Calculations on Cs1 Cu2 Te6 Y3 [No. 12] with r²SCAN yield a V/N of 33.0 Å^3/atom.
With HSE06, we obtain for Ca3InN3 [P63/m] a V/N of 17.2 Å^3/atom.
Calculations on PbSiTe2 [Pm] with r²SCAN+rVV10 yield a V/N of 31.5 Å^3/atom.
With r²SCAN, we obtain for Al1 Ca2 Nb1 O6 [No. 14] a V/N of 11.1 Å^3/atom.
Calculations on B1 S3 Tm4 [No. 166] with PBEsol yield a V/N of 18.9 Å^3/atom.
Calculations on Br4 Hg1 Sr1 [No. 88] with r²SCAN yield a V/N of 32.6 Å^3/atom.
Calculations on epsilon-Ag3Sn with r²SCAN yield a V/N of 18.9 Å^3/atom. In experiments on it, the volume is 18.49 Å³/atom (diffraction).
With r²SCAN, we obtain for O3-sodium chromite [No. 166] a V/N of 10.1 Å^3/atom.
With r²SCANh, we obtain for holmium aluminate perovskite a V/N of 10.0 Å^3/atom. Experiment gives it a volume of 10.16 Å³/atom (diffraction).
Calculations on rubidium hydrosulfide [No. 11] with r²SCAN+rVV10 yield a V/N of 25.6 Å^3/atom.
Calculations on O8 V3 Zn1 [No. 45] with r²SCAN+U yield a V/N of 12.3 Å^3/atom. Experimentally, it has a volume of 12.44 Å³/atom (diffraction).
With r²SCAN, we obtain for C2 Ti3 Zn1 [No. 194] a V/N of 12.6 Å^3/atom.